Calculated properties

UIr2Si2 in #129 by r2SCAN meta-GGA -> formation energy -0.96 eV per atom
(C4H6O2N2)(C4H4O4) in #2 by r2SCAN+rVV10 -> energy above hull 178 meV/atom, cohesive energy 4.86 eV/atom, density 1.70 g/cm³
LaAuSb in #194 by r2SCAN+rVV10 -> elastic constant (C11) 135 GPa, elastic constant (C12) 68.2 GPa, elastic constant (C13) 46.4 GPa, elastic constant (C33) 95.7 GPa, elastic constant (C44) 48.4 GPa
Sr3Mg3Ag8 in #71 by r2SCAN meta-GGA -> width of hyperbolic range 0.00 eV, mean interband ε2 from 800 to 2500 nm 43
YPdGa3 in I-4m2 by r2SCAN meta-GGA -> volume 18.2 Å³ per atom
GdCuO2 in #194 by HSE06 hybrid DFT -> computed band gap 3.93 eV
K3Al4(PO4)2F9 in #11 by r2SCAN meta-GGA -> volume 12.6 Å³ per atom; vs experiment: volume 12.53 Å³/atom (293 K, diffraction)
TiRhZn6 in #187 by r2SCAN meta-GGA -> resistivity times mean free path along worst axis 31.7 ×10⁻¹⁶ Ω m²
Y2Ni3PtGe4 in #115 by r2SCAN meta-GGA -> site moments (Pt) 0.14 μB
matlockite (PbClF) in P4/nmm by r2SCAN meta-GGA -> elastic constant (C11) 87.3 GPa, elastic constant (C12) 44.4 GPa, elastic constant (C13) 42.8 GPa, elastic constant (C33) 63.2 GPa, elastic constant (C44) 21.2 GPa, elastic constant (C66) 30.0 GPa
Ba3Cu2Sn4 in #12 by r2SCAN meta-GGA -> interband ε2 (0.5 eV) 31, interband ε2 (0.75 eV) 20, interband ε2 (1 eV) 13, interband ε2 (1.25 eV) 16, interband ε2 (1.5 eV) 14, interband ε2 (2 eV) 9.9
Ca2Pt6Sb in C2/m by r2SCAN meta-GGA -> formation energy -0.76 eV per atom
Cs6K3GaSb4 in #194 by r2SCAN with spin–orbit coupling -> valence spin splitting 0.00 meV, valence spin splitting coefficient α 0.00 eV Å, conduction spin splitting 0.00 meV, conduction spin splitting coefficient α 0.00 eV Å
La2YIn3 in #123 by r2SCAN meta-GGA -> wavelength (dip in reflectance) 600 nm, reflectance (dip in reflectance) 58 %
H2TeCl6 in #15 by r2SCAN+rVV10 -> band centre from the valence band top (filled shells, Cl 3p) -2.04 eV
Fe3B7O13I in F-43c by r2SCAN+U -> electron density of states mass 25 m_e, effective density of conduction states at 300 K 3.2e+21 per cm³, distance to the next conduction band of its spin 0.00 eV, hole density of states mass 26 m_e, effective density of valence states at 300 K 3.4e+21 per cm³, distance to the next valence band of its spin 0.00 eV
CrNi6Zn in P4/mmm by r2SCAN meta-GGA -> absorption of a small sphere in water (400 to 700 nm) 11 μm²/μm³, absorption of a small sphere in water (700 to 1350 nm) 2.6 μm²/μm³
Ca6TeSe5 in #12 by r2SCAN+rVV10 -> computed least direct gap with spin-orbit coupling 2.74 eV
La4Sn2O in I4/mmm by r2SCAN meta-GGA -> states at the Fermi level per eV per atom of its element (La 5d) 0.63, states at the Fermi level per eV per atom of its element (La 4f) 0.075, states at the Fermi level per eV per atom of its element (Sn 5s) 0.003, states at the Fermi level per eV per atom of its element (Sn 5p) 0.16, states at the Fermi level per eV per atom of its element (O 2p) 0.014
Mg3PdCu2 in P-3m1 by r2SCAN meta-GGA -> states at the Fermi level per eV per atom of its element (Pd 4d) 0.15, states at the Fermi level per eV per atom of its element (Cu 3d) 0.062
Zr3GeCN in P-3m1 by r2SCAN meta-GGA -> unscreened plasma energy of free electrons 3.94 eV, least unscreened plasma energy over polarisations 3.83 eV, lowest plasmon 16.13 eV, plasmonic quality −ε1/ε2 at 633 nm 0.23, sunlight absorbed by an opaque piece 40 %, daylight through a 10 nm film 24 %
AuS in C2/m by r2SCAN+rVV10 -> elastic constant (C11) 48.4 GPa, elastic constant (C12) 43.0 GPa, elastic constant (C13) 9.8 GPa, elastic constant (C22) 143 GPa, elastic constant (C23) 11.4 GPa, elastic constant (C33) 66.7 GPa
Ti2TlC MAX phase by r2SCAN meta-GGA -> mean interband ε2 from 800 to 2500 nm 29
LaMgPt2P2 in P-3m1 by r2SCAN meta-GGA -> electrons per atom (filled shells, La 5d) 2.1, band centre from the Fermi level (filled shells, La 5d) -3.26 eV, electrons per atom (filled shells, La 4f) 0.2, band centre from the Fermi level (filled shells, La 4f) -2.04 eV, electrons per atom (filled shells, Pt 5d) 9.1, band centre from the Fermi level (filled shells, Pt 5d) -3.78 eV
Ti8VGe2 in #12 by r2SCAN meta-GGA -> formation energy -0.27 eV per atom
C12H10Ho2O16 in P-1 by r2SCAN+rVV10 shifted to the HSE06 gap (remark: 4f levels left out) -> onset of direct absorption at 1 per μm 4.72 eV, computed onset above band gap 0.02 eV, onset of direct absorption at 10 per μm 4.81 eV, direct absorption at 589 nm 0.00 per μm, efficiency of an ideal solar cell 0.5 μm thick by direct absorption 0.0 %
La2MgFeC in #123 by r2SCAN meta-GGA -> interband ε2 (0.5 eV) 80, interband ε2 (0.75 eV) 46, interband ε2 (1 eV) 26, interband ε2 (1.25 eV) 19, interband ε2 (1.5 eV) 21, interband ε2 (2 eV) 17
MgHf3 in I4/mmm by r2SCAN meta-GGA -> unscreened plasma energy of free electrons 2.39 eV, lowest plasmon 7.23 eV, plasmonic quality −ε1/ε2 at 633 nm 0.10, sunlight absorbed by an opaque piece 39 %, daylight through a 10 nm film 21 %, width of hyperbolic range 0.00 eV
V2RuB2 in #127 by r2SCAN meta-GGA -> mean Bader basin volume (V) 8.3 Å³, mean Bader basin volume (Ru) 15.0 Å³, mean Bader basin volume (B) 9.0 Å³
LaPt2ZnGa in #119 by r2SCAN meta-GGA -> nearest neighbours (Pt–Ga) 2.56 Å, nearest neighbours (Pt–Zn) 2.56 Å, nearest neighbours (La–Pt) 3.23 Å
La3RhIrPdSn3 in #174 by r2SCAN meta-GGA -> permittivity at 633 nm (ε1) 7.7, permittivity at 633 nm (ε2) 23
Zr2Ir3Pt3 in #47 by r2SCAN meta-GGA -> states at Fermi level with spin-orbit coupling 0.52 per eV per atom, cohesive energy with spin-orbit coupling 6.65 eV/atom